At the DFT-PBEsol level, half-Heusler LuNiSb (space group F-43m) shows a lattice constant a of 6.184 Å, a ρ_calc of 9.983 g/cm3, an average distance from each atom to its closest neighbor of 2.678 Å and an average nearest-neighbor distance around Lu (CN = 4) of 2.678 Å. In the lab, LuNiSb (F-43m) shows a = 6.219 Å (diffraction).

At the WC level, cadmium metaphosphate (CdP2O6) (space group P-31m) shows a calculated minimum direct energy gap of 4.571 eV.